DFT results

Compound, Symmetry, System, Functional, Remark, Result, measured
IrMn8 intermetallic, I4/mmm, constrained to the IrNi8 lattice, DFT-r2SCAN, doubtful: two programs disagree under PBEsol, density of states within about 0.2 eV of the Fermi level 1.381 states/eV per atom, -
In3ScO6 (indium scandium oxide), R-3, -, DFT-r2SCAN, -, theoretical band gap 2.49 eV, -
ZrRuSi (zirconium ruthenium silicide), Pnma, -, DFT-PBEsol, -, volume 15.8 Å³/atom, ZrRuSi (P-62m): volume 15.78 Å³/atom (diffraction)
SnMg2SiAs4, I-4, -1% (100) biaxial strain, DFT-r2SCAN, -, volume 25.2 Å³/atom, -
Na4Al4As3P, P1, -, DFT-PBEsol, -, hole mass (harmonic mean over directions) 0.609 m_e, -
VZr3CN3, P4/mmm, -, MS-PBEl, not the ground state, volume 11.7 Å³/atom, -
ordered Ba0.5Ca0.5F, R-3m, -, PET-MAD-S 1.6 (machine-learned potential), -, elastic constant C44 22.31 GPa; Poisson's ratio (Hill average) 0.260; longitudinal speed of sound in a polycrystal 4.656 km/s; transverse speed of sound in a polycrystal 2.651 km/s; elastic Debye temperature 293.8 K, -
LaZnSi2, P21/m, -, optB88-vdW, -, density of states within about 0.2 eV of the Fermi level 0.361 states/eV per atom, -
ZrNb2Se4Te2, P-3m1, -, vdW-DF2, -, volume 28.4 Å³/atom, -
Y2Zr2Se7 (yttrium zirconium selenide), C2/m, -, optB88-vdW, doubtful, mean electron effective mass 1.26 m_e, -
hafnium(IV) oxide (HfO2), Pbcn, uniaxial strain ε = +1.5% along [001], DFT-PBEsol, -, volume 12.2 Å³/atom, unstrained HfO2 (P21/c): volume 11.53 Å³/atom (diffraction)
InB3N4, Amm2, +0.75% (010) biaxial strain, DFT-PBEsol, doubtful: two programs disagree under PBEsol, mean electron effective mass 0.91 m_e, -
Gd3Ag3Si2Ge, P-62m, -, PET-OMat-S (machine-learned potential), -, volume 21.1 Å³/atom, -
Ga2BaB2O7, Cmcm, -, r2SCAN-L, doubtful, hole mass (harmonic mean over directions) 2.534 m_e, -
AlAsO4, C2221, -1% biaxial strain in the (001) plane, DFT-HSE06, -, longest distance from O to its first shell of neighbours 1.745 Å, -
ZnYAsO, P4/nmm, -, DFT (LDA), -, mean electron effective mass 0.26 m_e, -
Bi3SbO2S4, Cm, at a pressure of 3 GPa, DFT-r2SCAN, -, lattice constant a 10.76 Å; lattice constant b 3.908 Å; lattice constant c 10.63 Å; density 7.042 g/cm³; mean distance to the nearest neighbour 2.404 Å; shortest distance from O to its first shell of neighbours 2.182 Å, -
vanadium(II) oxide (VO), R-3m, initial space group C2/m, DFT-r2SCAN, -, formation energy -1.84 eV/atom, "VO (face-centred cubic, Fm-3m): formation enthalpy -431.8 kJ/mol (298 K)"
C4H12Cl6O4Ta2, P-1, -, HSE06+D3, -, density 2.979 g/cm³; mean distance to the nearest neighbour 1.458 Å; lattice constant a 6.438 Å; lattice constant b 7.044 Å; lattice constant c 9.148 Å; mean distance from the Cl site to its first shell of neighbours 2.405 Å, "a = 8.17, b = 9.062, c = 10.634 Å (100 K, X-ray diffraction, on the paper's own axes)"
tetragonal calcium titanium trioxide, -, uniaxial strain ε = +1.5% along [110], SOGGA11, doubtful, mean electron effective mass 0.83 m_e, -
Zr2TiTaS8, P-3m1, -, PBEsol+SOC, -, density of states within about 0.4 eV of the Fermi level 0.310 states/eV per atom, -
Zn4Hg2SeTe5, P3m1, -, PBEsol+D3, -, theoretical band gap 0.00 eV, -
Li2ReI6 (lithium rhenium iodide), P-31m, -, r2SCAN+rVV10, not the ground state, volume 32.9 Å³/atom, -
Al2TeSe, P-6m2, on the lattice of Ga2TeSe, PBEsol+D3(BJ), -, theoretical band gap 0.70 eV, -